{"compound": "Ag2SbInTe4", "space_group": "C2", "method": "HLE16", "remark": "doubtful", "electron effective mass [mₑ]": 0.60}
{"compound": "Ir2Au3PtFe2", "space_group": "Pmmm", "system": "+1.6% biaxial strain in the (010) plane", "method": "DFT-r2SCAN", "total magnetic moment per atom [Bohr magnetons per atom]": 1.13}
{"compound": "SnY4PTe2", "space_group": "Imma", "system": "C2/m order with 46% unlike pairs", "method": "r²SCAN+SOC", "remark": "doubtful: it includes the strain energy of another functional's geometry", "relative energy vs. the P2/m ordering with 46% heteroatomic pairs [meV per atom]": 0.665}
{"compound": "Ga4InP2N2Sb", "space_group": "Cm", "method": "rSCAN", "average DOS within approximately ±0.2 eV of the Fermi level [states/eV per atom]": 0.107}
{"compound": "BiCaCs", "space_group": "P4/nmm", "system": "at 3 GPa", "method": "DFT-HSE06", "computed band-gap energy [eV]": 2.08}
{"compound": "CuCaO2", "space_group": "Cmmm", "method": "SevenNet-l3i5 (machine-learned potential)", "G_Hill [GPa]": 36.37, "E_VRH [GPa]": 98.16, "ν (Hill average)": 0.349, "longitudinal acoustic velocity (polycrystalline average) [km/s]": 5.808, "S-wave velocity of the polycrystalline material [km/s]": 2.794, "Debye temperature Θ_D from the average sound velocity [K]": 407.5}
{"compound": "IrLiS2", "space_group": "P-3m1", "method": "DFT-r2SCAN", "c13 [GPa]": 39.35, "c33 [GPa]": 91.50, "c44 [GPa]": 31.57, "ν (Hill average)": 0.260, "longitudinal acoustic velocity (polycrystalline average) [km/s]": 4.564, "S-wave velocity of the polycrystalline material [km/s]": 2.598}
{"compound": "AgGe2Te3", "space_group": "C2/c", "method": "MACE-MPA-0 (machine-learned potential)", "ΔE_f [eV atom⁻¹]": -0.09}
{"compound": "WSr3Se6", "space_group": "C2/m", "method": "LAK", "remark": "doubtful: it includes the strain energy of another functional's geometry", "ΔE_f [eV atom⁻¹]": -1.24}
{"compound": "Co2PdGe2", "space_group": "P4/mbm", "method": "GAM", "average DOS within approximately ±0.2 eV of the Fermi level [states/eV per atom]": 0.632}
{"compound": "MgCdScN", "space_group": "P2/m", "method": "GAM", "average DOS within approximately ±0.4 eV of the Fermi level [states/eV per atom]": 0.875}
{"compound": "Zr3HfLi2N6", "space_group": "Cm", "method": "DSH", "computed minimum direct band gap [eV]": 3.142}
{"compound": "cadmium aluminum oxide (CdAl2O4)", "space_group": "R3m", "method": "EV93", "average ε_∞": 3.532, "direction-averaged n(0)": 1.879, "birefringence (n_e − n_o)": 0.032}
{"compound": "Ba3Al2Ge2", "space_group": "Immm", "method": "HISS", "computed band-gap energy [eV]": 0.00}
{"compound": "Ga2Zr4S", "space_group": "C2/m", "method": "DFT-r2SCAN", "average DOS within approximately ±0.2 eV of the Fermi level [states/eV per atom]": 0.676}
{"compound": "Ti3Nb4N7", "space_group": "R-3m", "system": "at 1.5 GPa", "method": "DFT-PBEsol", "volume [Å^3/atom]": 9.9}
{"compound": "Ag4Au3", "space_group": "I4/mmm", "method": "PET-OMat-S (machine-learned potential)", "ΔE_f [eV atom⁻¹]": -0.03}
{"compound": "Zn2SmGe2", "space_group": "I4/mmm", "method": "TM", "computed band-gap energy [eV]": 0.00}
{"compound": "Zn2Ba3Ge2", "space_group": "Immm", "method": "DFT-PBEsol", "bulk modulus B [GPa]": 34}
{"compound": "NiBa2As2", "space_group": "I4/mmm", "method": "DFT-r2SCAN", "remark": "doubtful", "ΔE_f [eV atom⁻¹]": -0.84}
{"compound": "Al8Pt3CuRu4", "space_group": "I4/mmm", "method": "DFT-r2SCAN", "ρ_calc [g/cm3]": 9.782, "average nearest-neighbor distance [Å]": 2.584, "a [Å]": 8.345, "c [Å]": 6.187, "⟨d_NN⟩ (Cu site, 8-fold coordination) [Å]": 2.580}
{"compound": "Na3ScF6", "space_group": "Fm-3m", "method": "PET-MAD-S 1.6 (machine-learned potential)", "ΔE_f [eV atom⁻¹]": -3.43}
{"compound": "Sb2Se2Te", "space_group": "R-3m", "system": "+2% uniaxial strain along [0001]", "method": "r²SCAN+D4", "strain energy per atom [meV per atom]": 0.836, "uniaxial tensile stress (negative in compression) [GPa]": 0.487}
{"compound": "HgZrS2", "space_group": "R-3m", "method": "DFT-PBEsol", "ΔE_f [eV atom⁻¹]": -1.16}
{"compound": "Co4Ir2MoW", "space_group": "Amm2", "method": "DFT-PBEsol", "a [Å]": 4.141, "b-axis lattice constant [Å]": 5.263, "c [Å]": 9.062, "ρ_calc [g/cm3]": 15.13, "average nearest-neighbor distance [Å]": 2.540}
{"compound": "Ba2SrCaP2O", "space_group": "Cmcm", "method": "AM05", "ΔE_f [eV atom⁻¹]": -1.74}
{"compound": "IrTaGe", "space_group": "P-42m", "method": "DFT-r2SCAN", "c33 [GPa]": 282.1, "c44 [GPa]": 82.15, "ν (Hill average)": 0.326, "longitudinal acoustic velocity (polycrystalline average) [km/s]": 4.739, "S-wave velocity of the polycrystalline material [km/s]": 2.408, "Debye temperature Θ_D from the average sound velocity [K]": 305.1}
{"compound": "NbIr", "space_group": "P4/mmm", "system": "-1.6% biaxial strain in the (100) plane", "experimental value": "unstrained NbIr (P4/mmm): volume = 15.67 Å³/atom (diffraction)", "method": "PET-MAD-S 1.6 (machine-learned potential)", "volume [Å^3/atom]": 15.7}
{"compound": "FeRuP4", "space_group": "P2/m", "system": "+2% biaxial strain in the (001) plane, other dimensions held", "method": "DFT-HSE06", "computed minimum direct band gap [eV]": 1.587, "harmonic mean of the directional hole effective masses [mₑ]": 0.354, "strain energy per atom [meV per atom]": 16.54, "half-trace of the in-plane stress tensor (compression negative) [GPa]": 9.743}
{"compound": "GaZnAgS3", "space_group": "Cm", "system": "-1% biaxial strain in the (001) plane", "method": "DFT-r2SCAN", "harmonic mean of the directional hole effective masses [mₑ]": 1.083, "strain energy per atom [meV per atom]": 1.368, "half-trace of the in-plane stress tensor (compression negative) [GPa]": -0.993}
{"compound": "Ge2Bi2S5", "system": "sheet, on the lattice of Ge2Bi2Se5", "method": "DFT-r2SCAN", "computed minimum direct band gap [eV]": 0.969}
{"compound": "ZrMnIrGe", "space_group": "F-43m", "method": "HISS", "remark": "without LO-TO splitting", "highest Γ-point phonon frequency [cm⁻¹]": 265}